Calculated properties

Q: What does DFT-r2SCAN give for the 119Sn Mössbauer spectrum of Zr10AlSnSb4 in I422?
A: The tin isomer shift referenced to SnO₂ or CaSnO₃ is 1.61 mm/s, the quadrupole splitting (QS) at the Sn site is -0.59 mm/s, the Sn-site V_zz is 7.18 ×10²¹ V/m² and the asymmetry parameter η of the Sn EFG tensor is 0.00.

Task: estimate the DFT-r2SCAN result for TiPd3In2 in Cmmm.
Answer: minimum Ti–Pd interatomic distance 2.64 Å and minimum Pd–In interatomic distance 2.78 Å

Task: estimate the DFT-r2SCAN result for SrMg₄Pt₂ in P4₂/mnm.
Answer: shear elastic modulus 27.2 GPa, Young's modulus (Y) 71.7 GPa, Poisson's ratio ν 0.32, D_calc 6.39 g/cc, hydrostatic bulk modulus 64.3 GPa and Ranganathan–Ostoja-Starzewski anisotropy index 0.23

Q: What does DFT-r2SCAN give for Cr3NiIr4 in I4/mmm?
A: The formation energy per atom is -0.19 eV atom⁻¹.

Task: estimate the DFT-r2SCAN result for CrB-type LaGa.
Answer: magnetic moment per atom 0.04 μB per atom

Q: What does r²SCAN + SOC give for C₁₀H₁₆N₆O₆ in P2₁/c?
A: The spin splitting of the valence band is 0.00 meV, the coefficient α of the SOC-induced valence-band spin splitting is 0.00 eV Å, the conduction-band spin splitting is 0.00 meV and the conduction band spin splitting parameter α_c is 0.00 eV Å.

Task: estimate the r²SCAN+rVV10 shifted to the HSE06 gap result for Rb6US6 in R-3.
Answer: refractive index at 589 nm (E ⊥ c) 2.27 and n (E ∥ c, λ = 589 nm) 2.22

Task: estimate the r²SCAN+rVV10 result for C₁₈H₁₈O₄ in P-1.
Answer: volume 8.8 Å³ per atom
When it is measured, the volume is 9.37 Å³/atom (190 K, diffraction).

Q: What does r²SCAN+rVV10 give for Cs₂TcI₂Br₄ in I4/mmm?
A: The absolute local spin moment on Tc including SOC is 2.21 μB.

Task: estimate the DFT-HSE06 result for KNa2PO3S in Cm.
Answer: calculated energy band gap 5.41 eV

Task: estimate the r²SCAN+U result for Sr₃Fe₂O₅ in Cmmm.
Answer: average Bader volume of Sr 15.8 Å^3, average Bader volume of Fe 12.4 Å^3 and average Bader volume of O 13.9 Å^3

Q: What does DFT-r2SCAN give for ZrSnSi2O7 in C2?
A: The 4d-projected electron count per Zr site in the occupied bands is 1.7, the occupied Zr 4d band centre relative to the VBM is -4.93 eV, the 5s-projected electron count per Sn site in the occupied bands is 1.8, the occupied Sn 5s band centre relative to the VBM is -3.44 eV, the 5p-projected electron count per Sn site in the occupied bands is 0.9 and the occupied Sn 5p band centre relative to the VBM is -4.43 eV.